Computed values

LDA run on Ge7 Pb5 (space group C2, No. 5), lattice parameters set to Sn5Ge7 values finished: calculated band gap = 0.00 eV
WC run on Ag2 Te1 (space group Cmce, No. 64) finished: calculated band gap = 0.00 eV; vs experimental value: Ag2 Te1 (P21/c): band gap = 0.06 eV
GLLB-SC run on K1 O3 Rb1 Sn2 (space group R-3m, No. 166), under biaxial strain of -1% in the (0001) plane finished: calculated band gap = 2.18 eV
HSE06 run on ordered Ge0.25Si0.75 (space group P-4m2, No. 115) finished: calculated band gap = 0.98 eV
HSE06@PBE run on ordered Ga0.5Al0.5N (space group P3m1, No. 156) finished: calculated band gap = 3.99 eV
PBE run on ordered Sn0.5Ge0.5Se0.5Te0.5 (space group R3m, No. 160), under biaxial strain of -1% in the (11-20) plane finished: calculated band gap = 0.29 eV
PBE0@PBE run on Cd1 O6 Sr2 Te1 (space group C2/m, No. 12), lattice parameters set to Sr2MgTeO6 values finished: calculated band gap = 4.61 eV; vs experimental value: unstrained Cd1 O6 Sr2 Te1 (P21/c): band gap = 3.8 eV (powder, diffuse reflectance)
HSE06 run on Ge1 O4 Ti1 (space group Cmmm, No. 65), lattice parameters set to GeSiO4 values finished: calculated band gap = 3.22 eV
PBE0@PBE run on Ga3 In9 S5 Se6 Te1 (space group P31m, No. 157), under biaxial strain of -2% in the (0001) plane finished: calculated band gap = 2.36 eV
HSE06@PBE run on O5 P1 Sb1 (space group C2/c, No. 15) finished: calculated band gap = 4.94 eV
PBEsol run on Al2 La1 O6 Sc1 (space group I-42m, No. 121) finished: calculated band gap = 3.10 eV
PBE0@PBE run on Ag1 Cl2 Na1 (space group P4/mmm, No. 123) finished: calculated band gap = 3.63 eV
r2SCAN run on N6 Ti5 Zr1 (space group C2/m, No. 12), under biaxial strain of -3% in the (001) plane finished: calculated band gap = 0.00 eV
PBEsol run on ordered Hf0.5Zr0.5S2 (space group Pc, No. 7), lattice parameters set to HfTiS4 values finished: calculated band gap = 0.55 eV
PBE run on Al1 Nb1 O8 Si2 (space group I-4m2, No. 119) finished: calculated band gap = 3.09 eV
HSEsol run on InTe, sheet finished: calculated band gap = 2.36 eV
PBE run on YNi2Si2 (space group I4/mmm), at 4 GPa finished: calculated band gap = 0.00 eV
PBE0 run on Nb2 O5 (space group C2/m, No. 12) finished: calculated band gap = 4.65 eV; vs experimental value: Nb2 O5 (phase not stated): band gap = 3.4 eV (n-type)
LDA+SOC run on fcc In finished: calculated band gap = 0.00 eV; vs experimental value: In (phase not stated): band gap = 0 eV (a metal, no gap)
PBEsol run on Cd1 I2, two-dimensional (2D) nanosheet finished: calculated band gap = 2.43 eV
HSE06 run on ordered Mg0.5Cd0.5Te (space group R3m, No. 160), under biaxial strain of +0.75% in the (0001) plane finished: calculated band gap = 2.15 eV
PBE run on O5 Ta2 (space group Pmm2, No. 25), +2% (001) biaxial strain, out-of-plane dimension fixed finished: calculated band gap = 1.88 eV; vs experimental value: unstrained O5 Ta2 (phase not stated): band gap = 3.9 eV
PBEsol run on Pt2CoIrSi8 (space group R3m) finished: calculated band gap = 0.00 eV
r2SCAN+D3(BJ) run on Te1 Zn1 (space group F-43m, No. 216) finished: calculated band gap = 1.94 eV; vs experimental value: band gap = 2.3 eV (300 K)